DFT results

| formula | symmetry | functional | V/N [Å3/atom] | expt. |
|---|---|---|---|---|
| ZrSiO4 | P4/nbm | PBEsol | 9.7 | ZrSiO4 (I41/amd): volume = 10.93 Å³/atom (diffraction) |